Simulation summary

Calculations on the (010) surface plane of NiAs-type SnIr (10.3 Å thick layer) with SOGGA yield a density of states N(E) averaged over approximately E_F ± 0.2 eV of 0.432 states/eV per atom.

Calculations on the (100) surface plane of WTa4 (I4/m) (7.3 Å thick layer) with r2SCAN+SOC yield a density of states N(E) averaged over approximately E_F ± 0.2 eV of 0.934 states/eV per atom.

With TM, we obtain for a thin (100)-oriented layer of Ni3Ru4 (thickness ≈ 8 Å, indexed as {221} in the underlying cubic cell, Ir substituted for the outermost Ru) a density of states N(E) averaged over approximately E_F ± 0.2 eV of 1.398 states/eV per atom.

Calculations on the (100) surface of Ba2Ag3Se2S2 (I4/mmm) (9.5 Å film) with rev-vdW-DF2 yield a density of states N(E) averaged over approximately E_F ± 0.2 eV of 0.286 states/eV per atom.

Calculations on the (100) surface of RuRh2Pt (I-4m2) (3.8 Å film) with DFT-PBEsol yield a density of states N(E) averaged over approximately E_F ± 0.2 eV of 1.921 states/eV per atom.

With vdW-DF2, we obtain for YHfIr2 (P4/mmm) a density of states N(E) averaged over approximately E_F ± 0.2 eV of 0.790 states/eV per atom and an average Fermi velocity of 3.438 10⁵ m/s.

With DFT-HSE06, we obtain for the (100) surface plane of AgKF3 (Pnma) (9.2 Å thick layer) a density of states N(E) averaged over approximately E_F ± 0.2 eV of 0.169 states/eV per atom.

With r2SCAN+rVV10, we obtain for the (001) surface of NiHfAs2 (Pnma) (6.5 Å film) a density of states N(E) averaged over approximately E_F ± 0.2 eV of 0.554 states/eV per atom.

Calculations on the (110) surface of Ba8Pt3Pd2 (C2/m) (15.3 Å film) with DFT-PBEsol yield a density of states N(E) averaged over approximately E_F ± 0.2 eV of 0.528 states/eV per atom.

Calculations on ZnCu2Au (Pmm2) with vdW-DF-C09 yield a density of states N(E) averaged over approximately E_F ± 0.2 eV of 0.272 states/eV per atom and an average Fermi velocity of 10.26 10⁵ m/s.

With BEEF-vdW, we obtain for the (10-10) surface plane of AgAu3Pd3 (P63/m) (12.9 Å thick layer) a density of states N(E) averaged over approximately E_F ± 0.2 eV of 0.579 states/eV per atom.

Calculations on the (001) surface plane of SnTe3 (P4/nmm) (12.9 Å thick layer) with DFT (LDA) (remark: doubtful) yield a density of states N(E) averaged over approximately E_F ± 0.2 eV of 0.568 states/eV per atom.

With BLYP, we obtain for the (100) surface plane of NiLaGe (P4/nmm) (10.5 Å thick layer) a density of states N(E) averaged over approximately E_F ± 0.2 eV of 0.878 states/eV per atom.

With DFT-r2SCAN, we obtain for the (111) surface plane of Pt6Cr2B (Fm-3m) (18.4 Å thick layer) a density of states N(E) averaged over approximately E_F ± 0.2 eV of 0.878 states/eV per atom, a spin polarisation in the vicinity of the Fermi level of 49.65 % and a largest on-site spin moment of 3.752 μB.

With HISS, we obtain for the (101) surface plane of CoTi4Ge3 (I4/mcm) (11.0 Å thick layer) a density of states N(E) averaged over approximately E_F ± 0.2 eV of 0.473 states/eV per atom.

With TASK, we obtain for the (110) surface plane of PdNb (P4/mmm) (9.8 Å thick layer) a density of states N(E) averaged over approximately E_F ± 0.2 eV of 0.868 states/eV per atom.

Calculations on D019 AlNi3 with DFT-PBEsol yield a density of states N(E) averaged over approximately E_F ± 0.2 eV of 1.059 states/eV per atom, a spin polarisation in the vicinity of the Fermi level of -35.35 % and a largest on-site spin moment of 0.162 μB. Experiment gives AlNi3 (cubic Cu3Au type (L1_2), Pm-3m) an ordered moment of 0.075 μB (for Ni, magnetisation).

Calculations on the (11-20) surface of Ir3Zn (P-6m2) (6.8 Å film) with DFT-r2SCAN yield a density of states N(E) averaged over approximately E_F ± 0.2 eV of 1.276 states/eV per atom.

Calculations on the (110) surface plane of InNiRhMg (F-43m) (8.8 Å thick layer) with r2SCAN+rVV10 yield a density of states N(E) averaged over approximately E_F ± 0.2 eV of 0.495 states/eV per atom.

With r2SCAN+rVV10, we obtain for the (110) surface plane of Ir4Mg (I4/m) (12.9 Å thick layer) a density of states N(E) averaged over approximately E_F ± 0.2 eV of 0.757 states/eV per atom.

With DFT-PBEsol, we obtain for the (100) surface of SrCuGa2Al (I-4m2) (8.4 Å film) a density of states N(E) averaged over approximately E_F ± 0.2 eV of 0.520 states/eV per atom.

With DFT-r2SCAN, we obtain for the (110) surface plane of RhSc3 (Pnma) (7.8 Å thick layer) a density of states N(E) averaged over approximately E_F ± 0.2 eV of 1.285 states/eV per atom.

Calculations on the (010) surface of Ba2Cu2BiS5 (C2/m) (6.0 Å film) with optB88-vdW yield a density of states N(E) averaged over approximately E_F ± 0.2 eV of 0.507 states/eV per atom.

Calculations on SnPtCa (P-62m) with HSE12s yield a density of states N(E) averaged over approximately E_F ± 0.2 eV of 0.325 states/eV per atom.